Computed values

Experimentally, LiCl (phase not stated) has a band gap of 9.4 eV (minimum gap). At the evGW0 level, wurtzite LiCl shows a theoretical energy band gap of 9.76 eV.

According to r2SCANh, Al$_{7}$Ga$_{24}$InN$_{32}$ (P1, No. 1) has a theoretical energy band gap of 3.50 eV.

According to HSE, C$_{2}$O (Cmcm, No. 63) has a theoretical energy band gap of 3.03 eV.

At the HSE level, Mo9O26 (P2/c) shows a theoretical energy band gap of 0.12 eV.

According to r²SCAN, HP3-SiS$_{2}$ has a theoretical energy band gap of 3.53 eV.

Experimentally, CdAg2SiS4 (Pmn21) has a band gap of 2.56 eV (powder, diffuse reflectance). According to r²SCAN, wurtz-stannite CdAg$_{2}$SiS$_{4}$ has a theoretical energy band gap of 1.52 eV.

According to HSE06+D3, SnGa$_{2}$Te (I$\bar{4}$2d, No. 122) has a theoretical energy band gap of 0.88 eV.

According to HSEsol, CaMg7Cd8Te4Se12 (P1) has a theoretical energy band gap of 2.31 eV.